Crystal, Space group, measured, Method, Remark, Calculated E_gap [eV]
Rb2YInF6, "Fm-3m, cubic", -, r2SCAN+rVV10, -, 3.65
Sc3I5Br, "P3m1, trigonal", -, r2SCAN+rVV10, -, 0.00
NaBeBN2, "Ima2, orthorhombic", -, DD-RSH-CAM, -, 5.22
NaAuS2, C2/m, -, r2SCAN+rVV10, -, 0.71
SrSbSe2I, Pnma, -, r²SCAN, -, 1.21
HoMgSiH, P4/nmm, -, HSE06, 4f levels left out, 0.00
Li2CaSiO4, "I-42m, tetragonal", -, HSE06, -, 7.22
ThPb3, Pm-3m, "band gap 0 eV (a metal, no gap)", r2SCAN+rVV10, -, 0.00
LiCu3O2, Pccm, -, HSE06, -, 2.25
K3OBr, "Pm-3m, cubic", -, HSE06, -, 2.16
Sr2O(CN2), "R-3m, rhombohedral", -, r²SCAN, -, 4.06
Cs2PoBr6, "P-3m1, trigonal", -, DD-r2SCANH with spin-orbit coupling, -, 3.14